Calculated properties

DFT (r2SCAN) gives TiCu3 (Pmmn) (-0.5% uniaxial strain along [100]) a mean atomic volume of 12.6 A^3/atom.

vdW-DF2 gives niobium tetrafluoride (NbF4) (I4/mmm, No. 139) (uniaxially strained by -1% along [100]) a mean atomic volume of 14.0 A^3/atom.

As measured, InP (F-43m) has a volume of 25.41 Å³/atom (diffraction). mBEEF predicts that zinc blende indium phosphide has a mean atomic volume of 25.7 A^3/atom.

In experiments on Pt7Cu (Fm-3m), the volume is 14.77 Å³/atom (diffraction). AM05 predicts that Pt7Cu intermetallic (Fm-3m, No. 225) has a mean atomic volume of 14.5 A^3/atom.

optB88-vdW gives Li2ScO6Cl (R-3, No. 148) a mean atomic volume of 9.3 A^3/atom.

MACE-MPA-0+D3(BJ) (machine-learned potential) predicts that lithium strontium silver oxide (LiSr2AgO4) (P4/mmm, No. 123) (uniaxially strained by -1.5% along [001]) has a mean atomic volume of 13.9 A^3/atom.

DFT (LDA) predicts that HfAuAl intermetallic (F-43m, No. 216) (biaxial ε∥ = +0.5%, (001) plane) has a mean atomic volume of 19.7 A^3/atom.

DFT (r2SCAN) gives Ag4Zn2InGa (Cmmm) (-0.75% uniaxial strain along [001]) a mean atomic volume of 17.0 A^3/atom.

MACE-MPA-0 (machine-learned potential) predicts that LiMn2GaO4 (I-42m) (remark: not the ground state) has a mean atomic volume of 12.9 A^3/atom.

DFT (LDA) gives ordered Hf0.5Zr0.5Ga (Amm2, No. 38) a mean atomic volume of 18.1 A^3/atom.

DFT (r2SCAN) gives Mg2Si2AsP3 (C2) a mean atomic volume of 21.4 A^3/atom.

r2SCAN-L gives Mg5SSe4 (R3m) a mean atomic volume of 25.1 A^3/atom.

rVV10 gives PdSiS3 (C2/m, No. 12) a mean atomic volume of 21.2 A^3/atom.

hybrid DFT (HSE06) predicts that cadmium magnesium selenide (CdMg2Se3) (Immm, No. 71) has a mean atomic volume of 21.3 A^3/atom.

hybrid DFT (HSE06) predicts that Mn2OSe (I-42d, No. 122) (remark: not the ground state) has a mean atomic volume of 18.8 A^3/atom.

In experiments on KBr (Fm-3m), the volume is 35.69 Å³/atom (diffraction). DFT (r2SCAN) gives KBr (Cmcm) a mean atomic volume of 44.8 A^3/atom.

SOGGA predicts that magnesium copper aluminum selenide (Mg2CuAlSe4) (I-42m, No. 121) (biaxial ε∥ = +3%, (100) plane) has a mean atomic volume of 23.8 A^3/atom.

HISS gives EuCa2Zn2 (Cmmm) a mean atomic volume of 32.5 A^3/atom.

DFT (PBEsol) predicts that scandium platinum phosphide (ScPtP) (P-6m2, No. 187) has a mean atomic volume of 16.5 A^3/atom.

PET-OMAD-S (machine-learned potential) predicts that RbTaSCl4 (C2) has a mean atomic volume of 27.2 A^3/atom.

DFT (r2SCAN) predicts that LiZn2GaMg intermetallic (I-4m2, No. 119) has a mean atomic volume of 18.9 A^3/atom.

DFT (PBEsol) gives gallium aluminum nitride (Ga2AlN3) (I-4m2, No. 119) (biaxial ε∥ = -0.75%, (110) plane) a mean atomic volume of 11.0 A^3/atom.

PET-MAD-S 1.6 (machine-learned potential) predicts that Mg2Zn2SeTe3 (Cm, No. 8) has a mean atomic volume of 29.3 A^3/atom.

DFT (PBEsol) gives Cs3Au2Cl2Br3 (I4/mmm, No. 139) a mean atomic volume of 35.3 A^3/atom.